| crystal | symmetry | method | result | experiment |
|---|---|---|---|---|
| C49 zirconium disilicide | - | r2SCAN-L | formation energy -0.6 eV/atom | formation enthalpy = -159.5 kJ/mol, or -0.551 eV/atom (orthorhombic) |
| Gd4GaSbS9 | Aea2 | PBE0 | lattice constant a 13.581 Å; lattice constant b 13.976 Å; lattice constant c 14.255 Å | a = 13.573, b = 13.896, c = 14.098 Å (293 K, diffraction, on the paper's own axes) |